First-principles data

- Gd2HgMg [Fm-3m]: DFT-r2SCAN V/N 26.7 A^3/atom
- F3Fe [Im-3]: DFT-HSE06 V/N 14.1 A^3/atom; vs experimental value: F3Fe (R-3c): volume 12.98 Å³/atom (diffraction)